Calculated properties

| compound | space group | case | functional | result | expt. |
|---|---|---|---|---|---|
| tetragonal Li<sub>2</sub>PbNP | P4/mmm, no. 123 | - | DFT-PBE | elastic tensor component C<sub>33</sub> 131.7 GPa; elastic tensor component C<sub>44</sub> 23.55 GPa | - |
| tetragonal InAl<sub>2</sub>As<sub>3</sub> | I-4m2, no. 119 | - | DFT (LDA) | elastic tensor component C<sub>33</sub> 99.46 GPa; elastic tensor component C<sub>44</sub> 46.60 GPa | - |
| hexagonal NbSSe | P6<sub>3</sub>mc, no. 186 | - | PBE+D3(BJ) | elastic tensor component C<sub>33</sub> 65.56 GPa; elastic tensor component C<sub>44</sub> 5.38 GPa; Hill-averaged Poisson ratio 0.312 | - |
| anti-K2NiF4-type Sr<sub>4</sub>Sb<sub>2</sub>O | - | - | DFT-PBE | elastic tensor component C<sub>33</sub> 72.33 GPa; elastic tensor component C<sub>44</sub> 23.88 GPa; Hill-averaged Poisson ratio 0.226; isotropic aggregate V<sub>P</sub> 4.102 km s⁻¹; polycrystalline shear wave velocity 2.439 km s⁻¹; Debye temperature (elastic) 255.6 K | - |
| delafossite AgInO<sub>2</sub> | - | - | PBE+D3(BJ) | elastic tensor component C<sub>33</sub> 291.5 GPa; elastic tensor component C<sub>44</sub> 5.14 GPa | - |
| rhombohedral AgGaO<sub>2</sub> | R-3m, no. 166 | same cell size and shape as AgInO<sub>2</sub> | DFT-r2SCAN | elastic tensor component C<sub>33</sub> 223.7 GPa; elastic tensor component C<sub>44</sub> 26.19 GPa; Hill-averaged Poisson ratio 0.371 | - |
| P-AuBr | - | - | rev-vdW-DF2 | elastic tensor component C<sub>33</sub> 20.74 GPa; elastic tensor component C<sub>44</sub> 8.03 GPa; Hill-averaged Poisson ratio 0.318 | - |
| 2H-WSe<sub>2</sub> | P6<sub>3</sub>/mmc, no. 194 | - | rVV10 | elastic tensor component C<sub>33</sub> 56.10 GPa; elastic tensor component C<sub>44</sub> 14.51 GPa; Hill-averaged Poisson ratio 0.230 | WSe2 (2H, P63/mmc): C33 = 52.1 GPa (few layers, 300 K, Raman spectroscopy with linear chain analysis), C44 = 18.6 GPa (few layers, 300 K, Raman spectroscopy with linear chain analysis) |
| tetragonal CdZnTe<sub>2</sub> | P-4m2, no. 115 | - | DFT-PBEsol | elastic tensor component C<sub>33</sub> 63.06 GPa; elastic tensor component C<sub>44</sub> 25.10 GPa; Hill-averaged Poisson ratio 0.323; isotropic aggregate V<sub>P</sub> 3.481 km s⁻¹; polycrystalline shear wave velocity 1.779 km s⁻¹; Debye temperature (elastic) 189.5 K | - |
| MgCdSe2 | R-3m | - | vdW-DF-cx | elastic tensor component C<sub>33</sub> 112.2 GPa; elastic tensor component C<sub>44</sub> 41.17 GPa | - |
| hexagonal close-packed Ti | - | - | DFT-r2SCAN | elastic tensor component C<sub>33</sub> 196.8 GPa; elastic tensor component C<sub>44</sub> 51.64 GPa | C33 = 181 GPa (α (hcp), single crystal, 298 K), C44 = 47 GPa (hexagonal, single crystal, 298 K) |
| rhombohedral InP | R-3m, no. 166 | - | PBE+D3 | elastic tensor component C<sub>33</sub> 139.1 GPa; elastic tensor component C<sub>44</sub> 25.67 GPa | - |